First-principles data

We ran PBEsol on MoAg2 in R-3m and found that its C13 is 90.07 GPa, its C33 is 256.0 GPa, its C44 is 41.05 GPa, its Drude plasma energy ħω_p averaged over directions is 7.290 eV, its intraband plasma energy for polarisation parallel to the basal plane is 7.609 eV and its c-axis unscreened plasma energy is 6.605 eV.
When HfMgO3 in R-3, rhombohedral is calculated with RPA@r²SCAN, the formation energy is -3.43 eV per atom.
When Au4Si in I-42m, tetragonal (ε_[110] = -4.5%, uniaxial) is calculated with r²SCAN+D3(BJ), the density of states N(E) averaged over approximately E_F ± 0.2 eV is 0.113 states/eV per atom and the tension-positive uniaxial stress is -3.049 GPa.
When CaLiNi2Zn2 in P-3m1, trigonal is calculated with HSE03, the mean atomic volume is 16.8 Å3/atom.
When CrFe2NZn in P4/mmm, tetragonal is calculated with MACE-MPA-0 (machine-learned potential), the incompressibility is 145 GPa.
When Sc3In3Ga2N8 in P2/m (-1.2% biaxial strain in the (010) plane) is calculated with r2SCAN, the lattice parameter a is 5.415 Å, the b lattice parameter is 6.422 Å, the c-axis length is 5.478 Å, the ρ is 6.774 g/cm^3, the mean NN distance is 2.200 Å and the shortest bond length from Sc to its first coordination sphere is 2.203 Å.
We ran PBEsol on Hg3Mg3S4Se2 in P4mm, tetragonal and found that its mean atomic volume is 20.0 Å3/atom.
We ran PET-OMat-S (machine-learned potential) on NPY10 in P2/m, monoclinic (+2% isotropic strain within the (001) plane) (remark: without LO-TO splitting) and found that its highest phonon wavenumber at q = 0 (without LO–TO splitting) is 360 1/cm.
When Al3CuNbTa in R3m, rhombohedral (ε_[1-100] = -2%, uniaxial) is calculated with r2SCAN, the lowest optical phonon frequency at Γ (imaginary shown as negative) is 129.2 1/cm.
When chalcopyrite CuAlSe2 in I-42d is calculated with r2SCAN, the computed electronic band gap is 1.50 eV. Experimentally, it has a band gap of 2.67 eV (295 K).
We ran TM on MoPd4 in R-3m, rhombohedral (+0.75% isotropic strain within the (0001) plane) and found that its computed electronic band gap is 0.00 eV.
We ran PBEsol on ordered Hg0.25Zn0.75S0.5Se0.5 in Pm, monoclinic (remark: doubtful) and found that its orientationally averaged electronic relative permittivity ε_r,∞ is 7.641 and its directionally averaged long-wavelength refractive index is 2.764.
When SrSnSe2 in R-3m is calculated with WC, the hole effective mass (harmonic mean over directions) is 0.296 mₑ.
We ran HSE06 on AlPt in Pmma, orthorhombic and found that its mean atomic volume is 14.4 Å3/atom.
When BaPtSr in I4mm, tetragonal (in the unit cell of BaSrCu) is calculated with r²SCAN+rVV10, the density of states N(E) averaged over approximately E_F ± 0.2 eV is 0.585 states/eV per atom.
We ran PBEsol on ordered Ba0.5Sr0.5Mg in P4/mmm, tetragonal and found that its incompressibility is 19 GPa.
When SSeZr in P21/m, monoclinic (+0.75% isotropic strain within the (100) plane) is calculated with PET-OMAD-S+D3(BJ) (machine-learned potential) (remark: without LO-TO splitting), the highest phonon wavenumber at q = 0 (without LO–TO splitting) is 322 1/cm.
When CuPS3 in P42/mnm, tetragonal (ε_[001] = +1.2%, uniaxial) is calculated with r²SCAN+D4, the lowest optical phonon frequency at Γ (imaginary shown as negative) is 43.50 1/cm, the orientationally averaged electronic relative permittivity ε_r,∞ is 6.722 and the directionally averaged long-wavelength refractive index is 2.593.
When ordered K0.5Li0.5BeP in P-3m1, trigonal is calculated with PET-OMAD-S+D3(BJ) (machine-learned potential) (remark: without LO-TO splitting), the highest phonon wavenumber at q = 0 (without LO–TO splitting) is 665 1/cm.
We ran AM05 on AgGaPtZn in P4mm, tetragonal (remark: doubtful) and found that its mean Fermi velocity ⟨v_F⟩ is 8.879 10⁵ m/s.
We ran PBEsol on AgBC4N4 in P-43m (-3% uniaxial strain along [001], other dimensions held) and found that its lowest optical phonon frequency at Γ (imaginary shown as negative) is 16.84 1/cm, its orientationally averaged electronic relative permittivity ε_r,∞ is 2.711, its directionally averaged long-wavelength refractive index is 1.646 and its birefringence Δn (n_e − n_o) is -0.017.
When In5Sb3Te3 in Pmm2, orthorhombic is calculated with PET-MAD-S 1.6 (machine-learned potential), the formation energy is -0.33 eV per atom.
We ran HSE06+D3 on AuCOBr in Pmmn and found that its computed min. direct gap is 4.508 eV.
When Zn3IrSn8 in Pm-3m is calculated with r2SCAN (remark: without LO-TO splitting), the highest phonon wavenumber at q = 0 (without LO–TO splitting) is 152 1/cm.
When Ag2BaS4Sn in I222, orthorhombic (-3.6% [010] uniaxial strain, lateral dimensions fixed) is calculated with HSE06, the mean NN distance is 2.521 Å, the shortest bond length from Sn to its first coordination sphere is 2.386 Å and the maximum first-shell bond length around tin is 2.386 Å.
We ran r2SCAN on B11 TiAu in P4/nmm and found that its formation energy is -0.48 eV per atom.
When Al3Au5PdZr3 in Imm2, orthorhombic is calculated with r2SCAN, the density of states N(E) averaged over approximately E_F ± 0.4 eV is 0.292 states/eV per atom and the maximum zone-centre vibrational frequency of the computational cell is 248.0 1/cm.
When AlAuTi in P63/mmc, hexagonal is calculated with WC, the density of states N(E) averaged over approximately E_F ± 0.2 eV is 0.940 states/eV per atom.
When AuPdZr4 in Cmmm, orthorhombic is calculated with HSE06, the formation energy is -0.51 eV per atom.
When Al3NPAs in Imm2 (at 2.5 GPa) is calculated with r2SCAN (remark: without LO-TO splitting), the highest phonon wavenumber at q = 0 (without LO–TO splitting) is 544 1/cm.
When ordered Ba2PI0.5Br0.5 in P2/m, monoclinic is calculated with HSE06, the computed electronic band gap is 1.96 eV.
We ran PBEsol on Ga4NPSb2 in Pmm2, orthorhombic and found that its density of states N(E) averaged over approximately E_F ± 0.2 eV is 0.195 states/eV per atom.